Calculations on a neutral native boron interstitial in rhombohedral Mg₂Ni₃B (R-3m) (24-atom supercell) with DFT (LDA) yield a density of electronic states g(E) within roughly 0.4 eV on either side of the Fermi level of 0.416 states/eV per atom. With DFT-HSE06, we obtain for the monoclinic Au₇Ag₂In₂(110) surface (C2/m) (18.6 Å thick) a computed E_g of 0.00 eV. With DFT-PBEsol, we obtain for orthorhombic indium(III) tungstate a cell volume per atom of 18.9 Å^3/atom. Experimentally, it has a volume of 18.38 Å³/atom (diffraction). Calculations on a neutral F vacancy in BSF (P21/m) (24-atom cell) with DD-r²SCANH (remark: doubtful) yield a computed widest band gap in the vicinity of the Fermi level of 3.696 eV. With BLYP, we obtain for the tetragonal CaCu₂Zn₂(100) surface (I4/mmm) (4.1 Å thick) a density of electronic states g(E) within roughly 0.2 eV on either side of the Fermi level of 0.395 states/eV per atom. Calculations on niobium on a lattice site in cubic gold (Im-3m) (1-in-32 replacement) with DFT-HSE06 (remark: doubtful: a missing or small moment may come from starting with too little spin, or none) yield a density of electronic states g(E) within roughly 0.4 eV on either side of the Fermi level of 0.283 states/eV per atom. Calculations on hexagonal ZrIrP (P-62m) with MVS yield a density of electronic states g(E) within roughly 0.2 eV on either side of the Fermi level of 0.728 states/eV per atom. With PET-MAD-S 1.6 (machine-learned potential), we obtain for a neutral silicon vacancy (site 4 of 5) in monoclinic Ge₃Si₅C₆ (Cm) (42-atom supercell, referenced to the pure elements) an E_f of 0.64 eV.